Compound; Symmetry; Case; Theory; Remark; Result; expt.
monoclinic BaSbO3; #12; -; DFT (PBEsol); -; volume 15.1 Å³/atom; -
Mg2Cd3HgS6; P3m1; -; PET-OMat-S (machine-learned potential); -; "elastic constant C44 15.32 GPa; Poisson's ratio (Hill average) 0.351; longitudinal speed of sound in a polycrystal 4.235 km/s; transverse speed of sound in a polycrystal 2.029 km/s; elastic Debye temperature 231.5 K"; -
ZnIn2Se4; Fd-3m; -; hybrid DFT (HSE06); -; volume 24.9 Å³/atom; ZnIn2Se4 (I-4): volume 26.60 Å³/atom (diffraction)
rhombohedral RuLaBa2O6; #148; -1.5% biaxial strain in the (0001) plane; HISS; not the ground state; calculated band gap 3.21 eV; -
cubic SnAu2Zn; #225; -; DFT (PBEsol); -; "density of states within about 0.2 eV of the Fermi level 0.402 states/eV per atom; mean Fermi velocity 11.13 10⁵ m/s; Drude plasma energy (mean over directions) 8.582 eV; resistivity times mean free path, ρλ (mean over directions) 7.790 10⁻¹⁶ Ω m²"; -
hexagonal Ti5Cd; #187; at 10 GPa; MACE-MPA-0 (machine-learned potential); -; lowest optical phonon at the zone centre (negative if imaginary) 54.14 cm⁻¹; -
monoclinic Au3RhIr2Fe6; #12; -; DFT (r2SCAN); -; formation energy -0.01 eV/atom; -
trigonal Zn7CdS4Se4; #156; -; DFT (r2SCAN); -; volume 21.8 Å³/atom; -
tetragonal CuLaBaS4; #107; -; DFT (r2SCAN); -; formation energy -1.64 eV/atom; -
rhombohedral SrBaF2; #166; -; SCAN; -; formation energy -3.12 eV/atom; -
orthorhombic Al3B2As5; #44; -1.5% biaxial strain in the (100) plane; LMBJ; -; calculated band gap 1.24 eV; -
triclinic GaAgCl3Br; #1; -; HISS+SOC; -; calculated band gap 5.21 eV; -
rhombohedral AuAg3Ca2; #166; -; AM05; -; volume 21.2 Å³/atom; -
B3 lithium chloride; -; -; DD-r2SCANH; -; calculated band gap 9.49 eV; LiCl (NaCl structure, Fm-3m): band gap 9.4 eV
MoSi2-type PdTi2; -; -2.25% uniaxial strain along [100]; PET-OMAD-S (machine-learned potential); -; lowest optical phonon at the zone centre (negative if imaginary) 155.2 cm⁻¹; -
hexagonal Al3CoPt2Ti3; #189; -; MACE-MPA-0 (machine-learned potential); without LO-TO splitting; highest zone-center phonon 319 cm-1; -
HfSn2S6; P-3m1; on the lattice of HfSn2Se6; HSE06+D3(BJ); -; calculated smallest direct gap 2.503 eV; -
monoclinic TaGeSi; #15; -; HISS; -; calculated band gap 0.00 eV; TaGeSi (phase not stated): band gap 0 eV (metallic, no gap)
monoclinic Sb2SeS3; #8; -; MS1; doubtful: it includes the strain energy of another functional's geometry; formation energy -0.16 eV/atom; -
NbWSi2C4; P3m1; -; MS-PBEl; -; formation energy 0.17 eV/atom; -
tetragonal Mn3Ba2As2O2; #119; -; hybrid DFT (HSE06); -; volume 20.2 Å³/atom; -
NaCaCdP; F-43m; -; HSEsol; -; calculated band gap 0.16 eV; -
trigonal Ti2Hf2P; #164; -; MACE-MPA-0 (machine-learned potential); -; "elastic constant C44 53.35 GPa; Poisson's ratio (Hill average) 0.381; longitudinal speed of sound in a polycrystal 4.342 km/s; transverse speed of sound in a polycrystal 1.904 km/s; elastic Debye temperature 239.2 K"; -
trigonal Be2LiNaAs2; #164; -; AM05; -; "lowest optical phonon at the zone centre (negative if imaginary) 74.85 cm⁻¹; mean electronic relative permittivity 9.629; long-wavelength refractive index (mean over directions) 3.103"; -
TiCuIn; P63/mmc; -; SevenNet-l3i5 (machine-learned potential); -; lowest optical phonon at the zone centre (negative if imaginary) 60.79 cm⁻¹; -
cubic Cd3CaF8; #221; -; DFT (PBEsol); -; "highest zone-centre vibration of the computed cell 393.9 cm⁻¹; energy of mixing from CaF2 and CdF2 in the Fm-3m structure 1.606 meV/atom"; -
tetragonal LaZn2Si2; #123; -; PET-OMAD-S (machine-learned potential); -; "elastic constant C44 31.01 GPa; Poisson's ratio (Hill average) 0.301; longitudinal speed of sound in a polycrystal 4.715 km/s; transverse speed of sound in a polycrystal 2.515 km/s; elastic Debye temperature 319.3 K"; -
trigonal Ba3OSe2; #164; -; MS0; -; formation energy -2.30 eV/atom; -
monoclinic Ta2WS2Se4; #8; -; r2SCAN+D3(BJ); -; "density 8.262 g/cm³; mean distance to the nearest neighbour 2.499 Å; lattice constant a 16.08 Å; lattice constant b 3.357 Å; lattice constant c 7.418 Å; β of the conventional cell 111.7 °"; -
orthorhombic Al5PAs2Sb2; #44; -; PET-OMat-S (machine-learned potential); -; "shear modulus (Hill average) 34.15 GPa; Young's modulus (Hill average) 86.32 GPa; Poisson's ratio (Hill average) 0.264; Vickers hardness (empirical estimate) 5.156 GPa; longitudinal speed of sound in a polycrystal 5.403 km/s; transverse speed of sound in a polycrystal 3.060 km/s"; -
trigonal Pt2Zr2Se7Te; #156; -; TM; -; calculated band gap 0.00 eV; -
tetragonal scandium disilicide; #141; -; DFT (PBEsol); -; "density 3.302 g/cm³; mean distance to the nearest neighbour 2.492 Å; lattice constant a 3.673 Å; lattice constant c 15.07 Å; mean distance from the Sc site to its 12 nearest neighbours 2.960 Å"; -